According to PBE, tetragonal Al4P3As (P-4m2) has a bulk modulus of 79 GPa. At the PBEsol level, hexagonal IrMg3 (P63/mmc) (ε_biax = +4.5% in the (0001) plane, all other strains zero) shows a mean distance to the nearest neighbour of 2.693 Å, a shortest distance from Mg to its first shell of neighbours of 2.678 Å and a longest distance from Mg to its first shell of neighbours of 3.087 Å. At the r2SCAN level, cubic Si7C (P-43m) (biaxially strained by -4.5% in the (001) plane) shows a density of states within about 0.2 eV of the Fermi level of 0.084 states/eV per atom, an energy relative to the unstrained cell of 50.69 meV/atom and a mean in-plane stress, positive in tension of -11.04 GPa. According to PBEsol, tetragonal Te3SeO12 (P4/m) has a lattice constant a of 5.151 Å, a lattice constant c of 7.496 Å, a density of 5.458 g/cm³, a mean distance to the nearest neighbour of 1.860 Å, a shortest distance from Te to its first shell of neighbours of 1.874 Å and a longest distance from Te to its first shell of neighbours of 1.960 Å. At the PBE level, monoclinic Co4Ge7Si (C2) (under uniaxial strain of -0.75% in the [100] direction) shows a volume of 14 Å³/atom. At the GW (G0W0 from PBE) level, cubic perovskite MgKF3 (under uniaxial strain of -1.5% in the [110] direction) shows a calculated smallest direct gap of 11.71 eV. According to PBE, trigonal AlNi2Ag (P3m1) has a lattice constant a of 2.744 Å, a lattice constant c of 8.363 Å, a density of 7.681 g/cm³, a mean distance to the nearest neighbour of 2.528 Å, a shortest distance from Al to its first shell of neighbours of 2.442 Å and a longest distance from Al to its first shell of neighbours of 2.836 Å. According to SevenNet-l3i5 (machine-learned potential), cubic WZn4O7 (F-43m) (biaxially strained by -1% in the (111) plane) has a volume of 14 Å³/atom. Experimentally, CaF2 (Fm-3m) has a Young's modulus of 110 GPa. Experimentally, CaF2 (cubic, Fm-3m) has a shear modulus of 42 GPa (polycrystal, 293 K) and a Poisson's ratio of 0.29 (polycrystal, 293 K). Experimentally, CaF2 (fluorite, Fm-3m) has a longitudinal speed of sound of 6.667 km/s (298 K, Hill average of single-crystal constants, pulse ultrasonic) and a transverse speed of sound of 3.62 km/s (isotropic polycrystal average). Experimentally, CaF2 (phase not stated) has a Debye temperature of 474 K (17 to 328 K, calorimetric, mean value fitted over temperature range). According to PET-OMAD-S (machine-learned potential), orthorhombic CaF2 (Pnnm) has a shear modulus (Hill average) of 24.14 GPa, a Young's modulus (Hill average) of 64.66 GPa, a Poisson's ratio (Hill average) of 0.340, a longitudinal speed of sound in a polycrystal of 5.998 km/s, a transverse speed of sound in a polycrystal of 2.957 km/s and an elastic Debye temperature of 395.1 K. At the HSE06@PBE level, RbAg3BrICl2 (P4/mmm) shows a calculated band gap of 1.7 eV. According to PBEsol, trigonal AlGaN2 (P3m1) (biaxially strained by -1.6% in the (0001) plane) has a volume of 11 Å³/atom. At the PBE+D3(BJ) level, monoclinic Mo4SSeTe6 (Pm) (under uniaxial strain of -0.5% in the [010] direction) shows a hole mass (harmonic mean over directions) of 1.410 m_e, an energy relative to the unstrained cell of 0.287 meV/atom and a uniaxial stress, positive in tension of -0.726 GPa. At the PBE+D3(BJ) level, cubic BiLi5O (F-43m) (under 2 GPa) shows a calculated smallest direct gap of 0.352 eV. At the PBE level, tetragonal Sn10NiCo4 (I4/mmm) shows a volume of 21 Å³/atom. Measurements on unstrained ZrTiO4 (alloy, Pbcn) find a band gap of 3.65 eV (diffuse reflectance at room temperature). At the GW (G0W0 from PBE) level, ZrTiO4 (I-4m2) (+4.5% biaxial strain in the (001) plane, other dimensions held) shows a calculated band gap of 3.3 eV. According to rev-vdW-DF2, orthorhombic AlIn3N2Sb2 (Cmm2) (under 1 GPa) has a volume of 23 Å³/atom. According to PBEsol, tetragonal Ni4PtCr5 (P4/mmm) has a net magnetic moment of 0.2 μB/atom. According to PBE, rhombohedral Al2O3 (R-3) (ε_biax = -4.5% in the (0001) plane, all other strains zero) (remark: doubtful) has a hole mass (harmonic mean over directions) of 1.259 m_e. According to PBE, GeSiN2O (P21) has a volume of 13 Å³/atom. According to LDA, rhombohedral NbTaLi2O6 (R-3) (ε_biax = +3.6% in the (0001) plane, all other strains zero) has a calculated smallest direct gap of 2.770 eV. At the PET-OMAD-S (machine-learned potential) level, rhombohedral Al2GaInP4 (R3m) (ε_biax = -3% in the (0001) plane, all other strains zero) (remark: without LO-TO splitting) shows a highest zone-center phonon frequency of 478 cm-1. At the r2SCAN level, tetragonal TiZrBa2O6 (P4/mmm) (under uniaxial strain of -2% in the [001] direction) (remark: doubtful) shows a hole mass (harmonic mean over directions) of 1.327 m_e. Experimentally, ZnMgO2 (alloy, P63mc) has a band gap of 4.5 eV (film). At the r2SCAN level, trigonal ZnMgO2 (P3m1) (biaxially strained by +3.6% in the (0001) plane) shows a calculated band gap of 2.1 eV. According to HSEsol, a free-standing 2D crystal of Pt3SnS8 has a calculated band gap of 2.3 eV.